Computed values

Q: What does hybrid DFT (HSE06) give for HfVSe2Te2 (P-6m2) (on the lattice of HfMoSe2Te2)?
A: The near-Fermi-level density of states (DOS, window half-width ≈ 0.2 eV) is 0.337 states/eV per atom, the near-EF spin polarization is 24.71 % and the maximum local spin moment is 1.606 μ_B.

Q: What does PET-OMAD-S (machine-learned potential) give for AuAlS2 (R-3m)?
A: The bulk modulus is 85 GPa.

Q: What does SevenNet-0 (machine-learned potential) give for La₅ScIn₂N₂ (lanthanum scandium indium nitride) (#139)?
A: The lowest ω_opt(Γ) (< 0 if imaginary) is -29.19 cm-1.

Task: estimate the PET-MAD-S 1.6 (machine-learned potential) result for BaHgAsH (#129) (-1.5% biaxial strain in the (001) plane).
Answer: volume 23 Å^3/atom

Task: estimate the Stillinger-Weber (force field) result for Cd5SSe4 (I-4).
Answer: G_VRH 33.05 GPa, VRH Young's modulus 82.60 GPa, elastic tensor component C11 94.95 GPa, elastic tensor component C12 33.07 GPa, elastic tensor component C13 36.86 GPa and elastic tensor component C33 91.19 GPa

Task: estimate the WC result for MnIrCoSi (manganese iridium cobalt silicide) (#216) (at 12 GPa).
Answer: net magnetic moment μ 1.2 μ_B/atom

Q: What does DFT (r2SCAN) give for Ba₂ZnO₂Br₂ (#12) (on the lattice of Sr2ZnO2Br2)?
A: The static εr is 9.

Q: What does DFT (r2SCAN) give for intermetallic Mg₃Sr (#225)?
A: The density is 2.350 g/cm3, the ⟨dNN⟩ is 3.327 Å, the a-axis length is 7.684 Å and the mean distance between the strontium site and the 8 closest atoms is 3.327 Å.

Task: estimate the hybrid DFT (HSE06) result for intermetallic RuCu (#99).
Answer: calculated bandgap energy 0.0 eV

Q: What does SevenNet-l3i5 (machine-learned potential) give for intermetallic Co₂RhNi₃Zn₆ (#71)?
A: The enthalpy of formation is -0.2 eV/atom.

Task: estimate the MACE-MPA-0+D3(BJ) (machine-learned potential) result for HSbS₂ (#12) (+2.4% biaxial strain in the (010) plane) (remark: without LO-TO splitting).
Answer: maximum zone-center phonon frequency (no LO-TO splitting) 2431 cm-1

Q: What does PET-MAD-S 1.6+D3(BJ) (machine-learned potential) give for ordered Mg₀.₂₅Zn₀.₇₅O (#215) (at 4 GPa)?
A: The lattice thermal conductivity (κxx + κyy + κzz)/3 at 300 K is 36.63 W/(m·K) and the orientation-averaged phonon thermal conductivity at 300 K for isotopically pure material is 40.69 W/(m·K).

Q: What does r2SCAN+D3(BJ)-ATM give for CsCl₃ (cesium chloride) (#166)?
A: The volume is 31 Å^3/atom.

Task: estimate the MS-B86bl result for ZnAgAsO₄ (#63).
Answer: electron band mass 0.27 m₀

Q: What does DFT (PBEsol) give for VRuCu2 (P4/mmm)?
A: The near-Fermi-level density of states (DOS, window half-width ≈ 0.2 eV) is 0.771 states/eV per atom, the average electron speed at the Fermi level is 2.925 10⁵ m/s, the G_VRH is 75.93 GPa, the VRH Young's modulus is 204.5 GPa, the elastic tensor component C11 is 289.0 GPa and the elastic tensor component C12 is 235.8 GPa.

Q: What does DFT (LDA) give for Cs3AuI2 (I4/mmm)?
A: The calculated minimum direct band gap is 2.671 eV.

Task: estimate the WC result for K₂Na₂SiO₄ (#12).
Answer: calculated minimum direct band gap 0.682 eV

Q: What does DFT (r2SCAN) give for CrB-type SrSi?
A: The lowest ω_opt(Γ) (< 0 if imaginary) is 111.0 cm-1.

Q: What does r2SCAN+D3(BJ) give for SeO2 (Pmc21) (+1% uniaxial strain along [010]) (remark: without LO-TO splitting)?
A: The maximum zone-center phonon frequency (no LO-TO splitting) is 932 cm-1.

Q: What does AM05 give for RhNiSb (rhodium nickel antimonide) (#129)?
A: The near-Fermi-level density of states (DOS, window half-width ≈ 0.2 eV) is 0.163 states/eV per atom.

Task: estimate the PBEsol+DMFT result for ordered Mn₂FeGe₀.₅Si₀.₅ (#115) (at 16 GPa).
Answer: largest persistent d-electron local moment in the paramagnet 2.395 μ_B and largest instantaneous d-electron local moment 2.811 μ_B

Task: estimate the PET-OMat-S (machine-learned potential) result for YSc₂AlN₄ (yttrium scandium aluminum nitride) (#166) (-1.6% biaxial strain in the (10-10) plane) (remark: without LO-TO splitting).
Answer: maximum zone-center phonon frequency (no LO-TO splitting) 662 cm-1

Q: What does r2SCAN+D4 give for CuAgSe₄O₁₀ (#2)?
A: The hole conductivity effective mass (directional harmonic mean) is 2.602 m₀ and the maximum local spin moment is 0.610 μ_B.

Q: What does SCAN+rVV10 give for β-HgS?
A: The enthalpy of formation is -0.2 eV/atom.
Measurements on HgS (F-43m) find a formation enthalpy of -46.7 kJ/mol (298.15 K, critically selected value).

Task: estimate the hybrid DFT (HSE06) result for YCo₂Ge₂ (yttrium cobalt germanide) (#139) (-1.5% biaxial strain in the (001) plane).
Answer: volume 15 Å^3/atom

Task: estimate the DFT (PBEsol) result for LaHfSbO6 (P312).
Answer: elastic tensor component C33 148.8 GPa, elastic tensor component C44 57.09 GPa, isotropic Poisson ratio (VRH) 0.323, longitudinal wave speed cL in a polycrystal 5.498 km/s, isotropic aggregate VS 2.814 km/s and Debye temperature derived from elastic moduli 386.8 K

Task: estimate the hybrid DFT (HSE06) result for InAl₂As₂Sb (#8).
Answer: calculated bandgap energy 0.8 eV

Task: estimate the AM05 result for CaAl2TiO6 (R3) (remark: doubtful).
Answer: hole conductivity effective mass (directional harmonic mean) 2.037 m₀

Q: What does GFN1-xTB (tight binding) give for wurtzite BP (+3% uniaxial strain along [11-20], other dimensions held)?
A: The strain energy per atom is 11.43 meV atom⁻¹ and the σ_uniaxial (tensile > 0) is 9.895 GPa.

Task: estimate the HSE03 result for Ti₂TaCN₂ (#44).
Answer: calculated bandgap energy 0.0 eV

Task: estimate the MACE-MPA-0 (machine-learned potential) result for intermetallic Sc₃ZnAl₂ (#123) (+3% biaxial strain in the (110) plane, other dimensions held).
Answer: lowest ω_opt(Γ) (< 0 if imaginary) 99.05 cm-1

Q: What does DFT (PBEsol) give for GaAlN2 (R3m) (+2% biaxial strain in the (10-10) plane, other dimensions held)?
A: The strain energy per atom is 12.58 meV atom⁻¹ and the mean in-plane stress (negative in compression) is 8.842 GPa.